DFT results

TiAlCu2 [P4mm, #99] was studied in PBEsol, where its average volume per atom equals 13.4 Å^3/atom. Measurements on TiAlCu2 (Fm-3m) find a volume of 13.66 Å³/atom (diffraction). NiCdCuAl [F-43m] was studied in MACE-MPA-0 (machine-learned potential), where its average volume per atom equals 14.3 Å^3/atom. Pt3TeSSe4 [Cm, #8] was studied in rev-vdW-DF2, where its average volume per atom equals 21.3 Å^3/atom. Within r2SCAN+D3(BJ), trigonal Te [P3221] (-0.8% biaxial strain in the (0001) plane) is found to have an average volume per atom of 33.8 Å^3/atom. In experiments on unstrained Te (P3121), the volume is 33.99 Å³/atom (diffraction). Within CHGNet 0.3.0 (machine-learned potential), BaAlGeH [P3m1, #156] (-2.25% uniaxial strain along [0001]) is found to have an average volume per atom of 21.7 Å^3/atom. In experiments on unstrained BaAlGeH (P3m1), the volume is 21.32 Å³/atom (300 K, diffraction). Within PBE, NaNF6 [Fm-3m, #225] is found to have an average volume per atom of 15.4 Å^3/atom. Within PBEsol, MnCoPt2 [Pmmm] is found to have an average volume per atom of 13.3 Å^3/atom. fcc gold was studied in PBE, where its average volume per atom equals 17.9 Å^3/atom. In experiments on it, the volume is 16.88 Å³/atom (293 K, diffraction). Within PET-OMat-S (machine-learned potential), In2CuO4 [I4/mmm, #139] is found to have an average volume per atom of 11.9 Å^3/atom. Measurements on In2CuO4 (I4/mmm) find a volume of 13.51 Å³/atom (diffraction). Within r2SCAN+D4, Al3NPAs [P3m1, #156] (+1.2% uniaxial strain along [0001]) is found to have an average volume per atom of 17.5 Å^3/atom. NbO2 (niobium dioxide) [Fm-3m, #225] (at 6 GPa) was studied in PBEsol, where its average volume per atom equals 9.9 Å^3/atom. Experiment gives NbO2 (I41/a) at ambient pressure a volume of 11.59 Å³/atom (diffraction). In2CTe [R-3m] (at 1.5 GPa) was studied in PBE, where its average volume per atom equals 20.5 Å^3/atom.